Computed values

crystal & symmetry & case & theory & remark & result & experiment \\
\hline
polar orthorhombic (Pca21) ZrO2 with Sc on 6.25% of the cation sites and compensating vacancies on 1.56% of the O sites & - & stress-free, one quasi-random Zr30Sc2O63 cell & HSE06 & not checked against measurements & cell parameter a 5.258 angstrom; b 5.057 angstrom; c 5.093 angstrom & - \\
Hf$_{2}$Ni$_{2}$Sn & P4/mbm & - & r2SCAN & - & unit-cell edge length a 7.024 angstrom; lattice constant c 3.377 angstrom & - \\
wurtzite GaN alloyed with La at 8.33% of the cation sites & - & film orientation (0001), -1% biaxial strain, Ga$_{44}$La$_{4}$N$_{48}$ simulation cell, one quasi-random structure & PBEsol & not checked against measurements & cell parameter a 3.220 angstrom; c 5.287 angstrom & - \\
Hf$_{0.5}$Zr$_{0.5}$O$_{2}$ (polar orthorhombic Pca2₁) doped with Fe on 6.25% of the cation sublattice and charge-balanced by vacancies on 1.56% of O sites & - & zero stress, one Hf$_{15}$Zr$_{15}$Fe$_{2}$O$_{63}$ special quasirandom structure (SQS) & LDA & not checked against measurements & cell parameter a 5.185 angstrom; b 4.987 angstrom; c 5.017 angstrom & - \\
perovskite SrTiO3 with 1 Bi for Sr and 1 Li for Sr in 4 formula units & - & lowest arrangement found, stress-free, space group Pm, pseudocubic axes a ≤ b ≤ c & PBEsol & not checked against measurements & lattice parameter along the a axis 3.843 angstrom; lattice constant b 3.853 angstrom; lattice constant c 3.956 angstrom; V per formula unit 58.57 Å³; average bond angle at the anions bridging octahedra 158.7 degrees; maximum deviation from 90° of the angles between lattice vectors 1.3 degrees & - \\
polar orthorhombic (Pca21) ZrO2 with Ti on 18.8% of the cation sites & - & stress-free, one quasi-random Zr26Ti6O64 cell & LDA & not checked against measurements & cell parameter a 5.174 angstrom; b 4.950 angstrom; c 4.981 angstrom & - \\
rutile-type TiO$_{2}$ with 2 substitutional Al on the Ti sublattice and 1 vacancy on the O sublattice per 8-formula-unit cell & - & film orientation: (101), in-plane lattice: clamped to SnO$_{2}$, space group: P1, configuration: lowest in energy found, axes: ideal rutile cell & LDA & not checked against measurements & lattice parameter along the a axis 4.692 angstrom; lattice constant b 4.725 angstrom; lattice constant c 2.891 angstrom; V per formula unit 31.94 Å³; maximum deviation from 90° of the angles between lattice vectors 4.1 degrees & - \\
Al,W-codoped polar orthorhombic Hf$_{0.5}$Zr$_{0.5}$O$_{2}$ (Pca2₁) with 6.25% Al and 3.12% W on the cation sites & - & zero stress, one Zr$_{15}$Hf$_{14}$Al$_{2}$WO$_{64}$ special quasirandom structure (SQS) & r2SCAN & not checked against measurements & cell parameter a 5.303 angstrom; b 5.018 angstrom; c 5.064 angstrom & - \\
As-doped wurtzite AlN (4.17% anion substitution) & - & Al$_{48}$N$_{46}$As$_{2}$ supercell, cell shape and volume relaxed to zero stress & LDA & not checked against measurements & cell parameter a 3.124 angstrom; c 4.998 angstrom & - \\
wurtzite AlN with 8.33% Ca and 8.33% Hf on the cation sublattice & - & zero stress, one Al$_{40}$Ca$_{4}$Hf$_{4}$N$_{48}$ special quasirandom structure (SQS) & r2SCAN & not checked against measurements & cell parameter a 3.207 angstrom; c 5.053 angstrom & - \\
Sc-doped rocksalt GaN with 8.33% of the cation sites substituted & - & zero stress, one Ga$_{44}$Sc$_{4}$N$_{48}$ special quasirandom structure (SQS) & r2SCAN+rVV10 & - & cell parameter a 4.237 angstrom & - \\
orthorhombic Pca2_1 ZrO$_{2}$ with Gd and Si on 12.5% and 6.25% of the cation sites and compensating V_O on 3.12% of the O sites & - & zero stress, one Zr$_{26}$Gd$_{4}$Si$_{2}$O$_{62}$ special quasirandom structure (SQS) & r2SCAN & not checked against measurements; the polar phase is strongly distorted & cell parameter a 5.279 angstrom; b 5.117 angstrom; c 5.142 angstrom & - \\
Mg-doped ZnO in the planar-constrained layered hexagonal phase (25% cation substitution, dopants sequentially filling neighboring (0001) planes) & - & Zn$_{36}$Mg$_{12}$O$_{48}$ supercell, cell shape and volume relaxed to zero stress & PBEsol & not checked against measurements & cell parameter a 3.442 angstrom; c 4.371 angstrom & - \\
germanium-doped rocksalt AlN, dopant site fraction 18.8%, compensating cation-vacancy site fraction 6.25% & - & zero stress, one Al$_{36}$Ge$_{9}$N$_{48}$ special quasirandom structure (SQS) & PBEsol & not checked against measurements & cell parameter a 4.074 angstrom & - \\
CaGe & Cmcm & axis convention c < a < b & PBEsol & - & unit-cell edge length a 4.496 angstrom; lattice constant b 10.755 angstrom; lattice constant c 3.969 angstrom & a = 4.57, b = 10.832, c = 3.998 Å (single crystal, 200 K, single-crystal X-ray diffraction, on the paper's own axes) \\
Ti-site-substituted SrTiO$_{3}$ in the perovskite structure (1 Hf per 4 f.u.) & - & coherently strained (001) film, biaxial ε$_{∥}$ = 0%, P1 symmetry, referred to pseudocubic axes with b ≥ a & LDA & not checked against measurements; for one orientation of the dopants; its symmetry isn't settled & lattice parameter along the a axis 3.903 angstrom; lattice constant b 3.903 angstrom; lattice constant c 3.926 angstrom; V per formula unit 59.80 Å³; average bond angle at the anions bridging octahedra 166.1 degrees; maximum deviation from 90° of the angles between lattice vectors 0.2 degrees & - \\
Hf$_{0.5}$Zr$_{0.5}$O$_{2}$ (polar orthorhombic Pca2₁) doped with Bi on 18.8% of the cation sublattice and charge-balanced by vacancies on 4.69% of O sites & - & zero stress, one Hf$_{13}$Zr$_{13}$Bi$_{6}$O$_{61}$ special quasirandom structure (SQS) & HSE06 & not checked against measurements & cell parameter a 5.312 angstrom; b 5.136 angstrom; c 5.163 angstrom & - \\
La$_{2}$CCl & R$\bar{3}$m & - & r2SCAN & - & unit-cell parameter a referred to hexagonal axes 3.866 angstrom; hexagonal lattice constant c 21.966 angstrom & - \\
layered hexagonal phase of AlN with an erbium cation fraction of 50%, constrained to stay flat & - & zero stress, one Al$_{24}$Er$_{24}$N$_{48}$ special quasirandom structure (SQS) & PBEsol & not checked against measurements & cell parameter a 3.624 angstrom; c 4.619 angstrom & - \\
vacancy-compensated Ti-doped Al$_{0.67}$Sc$_{0.33}$N in the layered hexagonal phase, kept flat, with 6.25% Ti and 2.08% vacancies per cation site & - & zero stress, one Al$_{28}$Sc$_{16}$Ti$_{3}$N$_{48}$ special quasirandom structure (SQS) & PBEsol & not checked against measurements & cell parameter a 3.450 angstrom; c 4.273 angstrom & - \\
Hf$_{0.5}$Zr$_{0.5}$O$_{2}$ (polar orthorhombic Pca2₁) doped with Cr on 6.25% of the cation sublattice and charge-balanced by vacancies on 1.56% of O sites & - & zero stress, one Hf$_{15}$Zr$_{15}$Cr$_{2}$O$_{63}$ special quasirandom structure (SQS) & HSE06 & not checked against measurements & cell parameter a 5.251 angstrom; b 5.036 angstrom; c 5.059 angstrom & - \\
polar orthorhombic (Pca21) Hf0.5Zr0.5O2 with Y on 18.8% of the cation sites and compensating vacancies on 4.69% of the O sites & - & stress-free, one quasi-random Hf13Zr13Y6O61 cell & HSE06 & not checked against measurements; the polar phase is strongly distorted; a more distorted form of the stress-free polar phase is lower & cell parameter a 5.247 angstrom; b 5.126 angstrom; c 5.134 angstrom & - \\
perovskite SrHfO$_{3}$ with 2 substitutional Ta_Hf and 1 V_Sr in 8 formula units & - & zero-stress geometry in P1, lowest-energy atomic arrangement found, axes chosen so that a$_{pc}$ ≤ b$_{pc}$ ≤ c$_{pc}$ & r2SCAN+rVV10 & not checked against measurements & lattice parameter along the a axis 4.038 angstrom; lattice constant b 4.047 angstrom; lattice constant c 4.058 angstrom; V per formula unit 66.31 Å³; average bond angle at the anions bridging octahedra 161.1 degrees; maximum deviation from 90° of the angles between lattice vectors 0.2 degrees & - \\
w-Al$_{0.67}$Sc$_{0.33}$N:(Ca,O) with Ca substituting 2.08% of cations and O substituting 2.08% of anions & - & zero stress, one Al$_{31}$Sc$_{16}$CaN$_{47}$O special quasirandom structure (SQS) & PBEsol & not checked against measurements & cell parameter a 3.285 angstrom; c 4.963 angstrom & - \\